Computed values

- CaMnPtSi$_2$ in I-4m2: DFT-r2SCAN density of states within about 0.2 eV of the Fermi energy 0.398 states/eV per atom, spin polarisation in the vicinity of the Fermi level 28.98 %, maximum spin magnetic moment on a single atom 3.572 μ_B
- Cs$_2$F$_5$Ni in P4/mmm, -3.6% uniaxial strain parallel to [001]: DFT-HSE06 cell volume per atom 21.2 Å³/atom
- Sn2WS5Se in P3m1: optB88-vdW ΔE$_f$ -0.47 eV atom⁻¹
- Al$_2$LaPt$_2$Sc in P-3m1, under 4 GPa: DFT-r2SCAN (remark: without LO-TO splitting) ω$_{max}$(Γ) 345 cm-1
- InPt$_{10}$Sn in C2/m: TPSS (remark: doubtful: it includes the strain energy of another functional's geometry) ΔE$_f$ -0.24 eV atom⁻¹
- arsenopyrite-type AsFeTe: MS0 ΔE$_f$ -0.32 eV atom⁻¹
- ZrSn2S2Se4 in P3m1, -2.4% uniaxial strain along [0001]: HSE06+D3(BJ) calculated energy band gap 0.96 eV
- Bi$_2$Ca$_2$SSr$_2$ in I4/mmm: PET-MAD-S 1.6 (machine-learned potential) ΔE$_f$ -1.51 eV atom⁻¹
- Sr2CdBr6 in P-31m, at 1.5 GPa: r²SCAN+D3(BJ) cell volume per atom 31.9 Å³/atom
- MgZrIrNi in F-43m: PET-OMat-S (machine-learned potential) ΔE$_f$ -0.57 eV atom⁻¹
- L10 AuCu in P4/mmm, -2.4% uniaxial strain parallel to [001]: DFT-HSE06 min. optical phonon freq. at Γ (imag. as negative) 137.6 cm-1
- ordered Mg$_{0.25}$Zn$_{0.75}$O in Cmmm, -3.6% uniaxial strain parallel to [100]: optB88-vdW calculated energy band gap 1.48 eV [expt.: Mg0.25Zn0.75O (alloy, wurtzite, P63mc): band gap = 3.8 eV (film, 300 K, optical absorption)]
- ordered Nb$_2$CSe$_{0.5}$S$_{0.5}$Te in Cm: vdW-DF-cx density of states within about 0.2 eV of the Fermi energy 0.173 states/eV per atom
- ordered K$_{0.5}$Rb$_{0.5}$NaCdTe$_2$ in C222: DFT-r2SCAN cell volume per atom 34.6 Å³/atom
- K$_2$O$_5$SSe in P1: r²SCAN+rVV10 cell volume per atom 17.8 Å³/atom
- CuPd$_2$Sn$_2$ in P-3m1: PET-OMat-S (machine-learned potential) shear modulus (VRH average) 16.95 GPa, polycrystalline Young's modulus (Hill) 47.95 GPa, stiffness matrix element C11 111.3 GPa, stiffness matrix element C12 88.72 GPa, stiffness matrix element C13 67.91 GPa, stiffness matrix element C33 175.7 GPa
- 1T-PtSe$_2$ in P-3m1, +1.5% [11-20] uniaxial strain, lateral dimensions fixed: vdW-DF2 (remark: without LO-TO splitting) ω$_{max}$(Γ) 196 cm-1
- Ga$_2$Te$_5$ in I4/m: r²SCAN+D4 calculated energy band gap 1.30 eV [expt.: Ga2Te5 (I4/m): smallest direct gap = 1.36 eV (film, optical absorption corrected for scattering)]
- AgAlS$_2$ in P3m1, -2.4% (11-20) biaxial strain: DFT-r2SCAN energy difference ΔE with respect to the unstrained lattice 11.92 meV atom⁻¹, mean in-plane stress (negative in compression) -4.389 GPa
- MgPt$_2$Ti$_2$ in Immm, in the unit cell of MgSc$_2$Pt$_2$: PBEsol+DMFT largest persistent d-electron local moment in the paramagnet 0.522 μ_B, largest equal-time local magnetic moment of any d shell 1.702 μ_B, quasiparticle mass enhancement 1.476
- Cl$_2$La$_2$SSe in Pmn2$_1$: DFT-r2SCAN ΔE$_f$ -2.59 eV atom⁻¹
- InO$_2$Ti$_4$Zn in P-6m2: r²SCAN+D3(BJ)-ATM+SOC cell volume per atom 13.4 Å³/atom
- LuIrF6 in R-3: DFT-PBEsol (remark: doubtful) m$_e$* 1.34 m_0
- AgCd$_2$InSe$_4$ in Cm: DFT-PBEsol (remark: without LO-TO splitting) ω$_{max}$(Γ) 212 cm-1